{"compound": "Sn4AlInN2", "space_group": "P-6m2", "method": "LDA", "volume [A^3/atom]": 19}
{"compound": "PbTiO3", "space_group": "R3m", "system": "+2% uniaxial strain along [0001]", "experimental value": "unstrained PbTiO3 (P4mm): volume 12.68 Å³/atom (298 K, diffraction)", "method": "PBEsol", "volume [A^3/atom]": 12}
{"compound": "Bi2Se3", "space_group": "C2/c", "experimental value": "Bi2Se3 (R-3m): volume 28.38 Å³/atom (diffraction)", "method": "MACE-MPA-0+D3(BJ) (machine-learned potential)", "volume [A^3/atom]": 28}
{"compound": "VNb₂N₃", "space_group": "Immm", "method": "BLYP", "volume [A^3/atom]": 11}
{"compound": "lanthanum(III) fluoride", "space_group": "Pnma", "system": "-1% strain applied along the [100] axis", "experimental value": "unstrained LaF3 (P-3c1): volume 13.74 Å³/atom (diffraction)", "method": "PBE", "volume [A^3/atom]": 15}
{"compound": "NbMo2ReS8", "space_group": "P-6m2", "system": "-0.75% biaxial strain in the (0001) plane", "method": "PBE+D3(BJ)", "volume [A^3/atom]": 17}
{"compound": "elemental selenium", "space_group": "C2/m", "experimental value": "Se (P21/c): volume 28.47 Å³/atom (173 K, diffraction)", "method": "PBEsol", "volume [A^3/atom]": 22}
{"compound": "ZnCdS₂", "space_group": "P3m1", "method": "AM05", "volume [A^3/atom]": 22}
{"compound": "Mg₄SeTe₃", "space_group": "P3m1", "method": "PBE", "volume [A^3/atom]": 32}
{"compound": "W3NbS7Se", "space_group": "P3m1", "system": "+2% biaxial strain in the (0001) plane", "method": "GFN1-xTB (tight binding)", "volume [A^3/atom]": 18}
{"compound": "zinc-blende ZnS", "space_group": "F-43m", "system": "+1% uniaxial strain along [111]", "experimental value": "unstrained ZnS (F-43m): volume 19.78 Å³/atom (diffraction)", "method": "PET-MAD-S 1.6 (machine-learned potential)", "volume [A^3/atom]": 20}
{"compound": "AlInCdO₄", "space_group": "R3m", "method": "SevenNet-0 (machine-learned potential)", "volume [A^3/atom]": 13}
{"compound": "Ge₂SiN₄", "space_group": "Pm", "system": "-1% strain applied along the [010] axis", "method": "LDA", "volume [A^3/atom]": 11}
{"compound": "Co2NCl", "space_group": "P-4m2", "method": "PBEsol", "volume [A^3/atom]": 12}
{"compound": "ZnSnO₂", "space_group": "Pm", "system": "under 16 GPa", "method": "PBE+D3(BJ)", "volume [A^3/atom]": 12}
{"compound": "NiCo₃Si₈", "space_group": "Pm3̄m", "method": "PBEsol", "volume [A^3/atom]": 13}
{"compound": "Pt2Mo-type Ni₂Mo", "method": "PBE", "volume [A^3/atom]": 12}
{"compound": "Nb2AsP", "space_group": "Imm2", "system": "+2% biaxial strain in the (100) plane", "method": "PBEsol", "volume [A^3/atom]": 17}
{"compound": "InAs", "space_group": "P63/mmc", "experimental value": "InAs (F-43m): volume 27.79 Å³/atom (diffraction)", "method": "PBE", "volume [A^3/atom]": 24}
{"compound": "MnFe3", "space_group": "P-6m2", "method": "SevenNet-0 (machine-learned potential)", "volume [A^3/atom]": 11}
{"compound": "CdHgPtGd", "space_group": "F4̄3m", "method": "PBE", "volume [A^3/atom]": 22}
{"compound": "GaInNAs", "space_group": "R3m", "method": "PET-MAD-S 1.6 (machine-learned potential)", "volume [A^3/atom]": 19}
{"compound": "Tl2SnGeCl6", "space_group": "Pm", "method": "LDA", "volume [A^3/atom]": 26}
{"compound": "diniobium pentoxide", "space_group": "P2/m", "experimental value": "Nb2O5 (C2/c): volume 11.91 Å³/atom (diffraction)", "method": "SevenNet-0+D3(BJ) (machine-learned potential)", "volume [A^3/atom]": 14}